At the PBEsol level, Pt2Co5Ni3 in P3m1, No. 156 shows a unit-cell edge length a of 2.576 Å, a unit-cell edge length c of 20.24 Å, a theoretical density of 12.29 g/cc, an avg. NN distance rNN of 2.450 Å, a minimum distance from Pt to its nearest neighbors of 2.576 Å and a longest Pt bond length in the first coordination shell of 2.661 Å. According to r2SCAN, SrCuInS3 in Cmcm, No. 63 has a unit-cell edge length a of 3.887 Å, a lattice parameter b of 12.73 Å, a unit-cell edge length c of 10.11 Å, a theoretical density of 4.806 g/cc, an avg. NN distance rNN of 2.496 Å and a minimum distance from Cu to its nearest neighbors of 2.329 Å. At the HSE06 level, K2NiF4-type Ca2GeO4 in I4/mmm (+0.75% biaxial strain in the (001) plane) shows a unit-cell edge length a of 3.762 Å, a unit-cell edge length c of 11.66 Å, a theoretical density of 4.363 g/cc, an avg. NN distance rNN of 1.987 Å, a minimum distance from Ge to its nearest neighbors of 1.876 Å and a longest Ge bond length in the first coordination shell of 1.881 Å. Experimentally, unstrained Ca2GeO4 (K2NiF4 type, I4/mmm) has a = 3.7, c = 11.88 Å (298 K, X-ray powder diffraction) and a density of 4.42 g/cm³ (298 K, X-ray density, X-ray powder diffraction). At the r2SCAN level, LuGaB2O6 in R-3, No. 148 ((0001) biaxial strain, ε = +1.5%) shows a unit-cell edge length a of 4.810 Å, a unit-cell edge length c of 15.06 Å, a theoretical density of 5.979 g/cc, an avg. NN distance rNN of 1.535 Å, a minimum distance from O to its nearest neighbors of 1.385 Å and a longest O bond length in the first coordination shell of 1.385 Å. According to r2SCAN, Pd2CuIn in P4/mmm, No. 123 ((110) biaxial strain, ε = -2%) has a unit-cell edge length a of 4.066 Å, a unit-cell edge length c of 3.621 Å, a theoretical density of 10.86 g/cc, an avg. NN distance rNN of 2.723 Å, a minimum distance from Pd to its nearest neighbors of 2.723 Å and a longest Pd bond length in the first coordination shell of 2.935 Å. At the HSE06+D3 level, H3Se2 in P1, No. 1 (under 2 GPa) shows a unit-cell edge length a of 4.057 Å, a lattice parameter b of 5.387 Å, a unit-cell edge length c of 7.309 Å, a theoretical density of 3.491 g/cc, an avg. NN distance rNN of 1.476 Å and a minimum distance from Se to its nearest neighbors of 1.466 Å. According to HSE06, La2AgAuO4 in P-1 has a unit-cell edge length a of 3.851 Å, a lattice parameter b of 4.440 Å, a unit-cell edge length c of 8.578 Å, a theoretical density of 7.331 g/cc, an avg. NN distance rNN of 2.224 Å and a minimum distance from O to its nearest neighbors of 2.020 Å. According to r2SCAN, PtSn4-type IrSn4 has a unit-cell edge length a of 6.350 Å, a lattice parameter b of 11.61 Å, a unit-cell edge length c of 6.304 Å, a theoretical density of 9.536 g/cc, an avg. NN distance rNN of 2.761 Å and a minimum distance from Ir to its nearest neighbors of 2.761 Å. According to r2SCAN, ordered LuTa0.5Nb0.5O4 in P2, No. 3 has a unit-cell edge length a of 5.065 Å, a lattice parameter b of 5.384 Å, a unit-cell edge length c of 5.254 Å, a theoretical density of 8.759 g/cc, an avg. NN distance rNN of 1.967 Å and a β angle of the conventional unit cell of 95.87 °. According to PBEsol, VAsSiO in Pmma, No. 51 has a unit-cell edge length a of 5.515 Å, a lattice parameter b of 3.612 Å, a unit-cell edge length c of 5.391 Å, a theoretical density of 5.256 g/cc and an avg. NN distance rNN of 2.039 Å. At the r²SCAN+D3(BJ) level, C4H5N3O5 in P-1 shows a unit-cell edge length a of 6.184 Å, a lattice parameter b of 6.842 Å, a unit-cell edge length c of 8.132 Å, a theoretical density of 1.827 g/cc and an avg. NN distance rNN of 1.137 Å. In the lab, it shows a = 6.302, b = 6.923, c = 8.233 Å (single crystal, 170 K, single-crystal X-ray diffraction, on the paper's own axes). According to PBEsol, Fe5Hg in Cmmm, No. 65 has a unit-cell edge length a of 4.107 Å, a lattice parameter b of 12.03 Å, a unit-cell edge length c of 3.064 Å, a theoretical density of 10.53 g/cc and an avg. NN distance rNN of 2.452 Å. According to r²SCAN+D3(BJ), C4H6N2Te2Ge in Pmmn, No. 59 (under 4 GPa) has a unit-cell edge length a of 7.087 Å, a lattice parameter b of 9.787 Å, a unit-cell edge length c of 5.513 Å, a theoretical density of 3.561 g/cc, an avg. NN distance rNN of 1.277 Å and a minimum distance from Ge to its nearest neighbors of 1.875 Å. According to HSE06, ordered AlP0.2As0.6Sb0.2 in Imm2, No. 44 (Imm2 atomic arrangement with 40% mixed pairs) has a unit-cell edge length a of 4.058 Å, a lattice parameter b of 4.058 Å, a unit-cell edge length c of 28.66 Å, a theoretical density of 3.606 g/cc and an avg. NN distance rNN of 2.466 Å. According to r2SCAN, Ba4TiRu3O12 in R-3m, No. 166 (under 5 GPa) has a unit-cell edge length a of 5.666 Å, a unit-cell edge length c of 28.16 Å, a theoretical density of 6.951 g/cc, an avg. NN distance rNN of 2.144 Å, a minimum distance from Ba to its nearest neighbors of 2.769 Å and a longest Ba bond length in the first coordination shell of 2.955 Å. According to r2SCAN, In4Al3Sb2As5 in R3m, No. 160 has a unit-cell edge length a of 4.283 Å, a unit-cell edge length c of 73.67 Å, a theoretical density of 4.929 g/cc, an avg. NN distance rNN of 2.576 Å, a minimum distance from Al to its nearest neighbors of 2.449 Å and a longest Al bond length in the first coordination shell of 2.674 Å. At the r2SCAN level, Cu2HgSnSSe3 in Cm, No. 8 shows a unit-cell edge length a of 8.189 Å, a lattice parameter b of 8.207 Å, a unit-cell edge length c of 6.979 Å, a theoretical density of 6.231 g/cc, an avg. NN distance rNN of 2.400 Å and a β angle of the conventional unit cell of 125.6 °. According to HSE06, AgCuCdSiTe4 in I-4, No. 82 ((001) biaxial strain, ε = -0.8%) has a unit-cell edge length a of 6.209 Å, a unit-cell edge length c of 12.33 Å, a theoretical density of 5.746 g/cc, an avg. NN distance rNN of 2.611 Å, a minimum distance from Ag to its nearest neighbors of 2.769 Å and a longest Ag bond length in the first coordination shell of 2.769 Å. At the PBEsol level, YScAl4N6 in Pm (+2.4% uniaxial strain along [001]) shows a unit-cell edge length a of 5.243 Å, a lattice parameter b of 3.036 Å, a unit-cell edge length c of 7.623 Å, a theoretical density of 4.459 g/cc, an avg. NN distance rNN of 2.095 Å and a minimum distance from Al to its nearest neighbors of 2.018 Å. At the r2SCAN level, Cd6S2Se3Te in Pm, No. 6 (uniaxially strained by -0.8% along [001]) shows a unit-cell edge length a of 7.509 Å, a lattice parameter b of 4.346 Å, a unit-cell edge length c of 10.51 Å, a theoretical density of 5.341 g/cc, an avg. NN distance rNN of 2.608 Å and a minimum distance from Te to its nearest neighbors of 2.780 Å. According to PBEsol, Co2PtNi in Pmma, No. 51 has a unit-cell edge length a of 3.627 Å, a lattice parameter b of 3.572 Å, a unit-cell edge length c of 7.194 Å, a theoretical density of 13.24 g/cc, an avg. NN distance rNN of 2.472 Å and a minimum distance from Ni to its nearest neighbors of 2.533 Å. At the r2SCAN level, CuNiAl12 in R-3, No. 148 shows a unit-cell edge length a of 7.310 Å, a unit-cell edge length c of 13.58 Å, a theoretical density of 3.536 g/cc, an avg. NN distance rNN of 2.697 Å, a minimum distance from Cu to its nearest neighbors of 2.754 Å and a longest Cu bond length in the first coordination shell of 2.778 Å. At the r2SCAN level, Hf2Ir2Co2InGa in P-4m2 (+1% biaxial strain in the (001) plane) shows a unit-cell edge length a of 4.619 Å, a unit-cell edge length c of 5.883 Å, a theoretical density of 13.81 g/cc, an avg. NN distance rNN of 2.707 Å, a minimum distance from Ir to its nearest neighbors of 2.724 Å and a longest Ir bond length in the first coordination shell of 3.269 Å. According to r2SCAN, Nb6MoPd in I4/mmm (-1% biaxial strain in the (110) plane) has a unit-cell edge length a of 4.599 Å, a unit-cell edge length c of 12.97 Å, a theoretical density of 9.204 g/cc, an avg. NN distance rNN of 2.803 Å, a minimum distance from Pd to its nearest neighbors of 2.803 Å and a longest Pd bond length in the first coordination shell of 2.803 Å.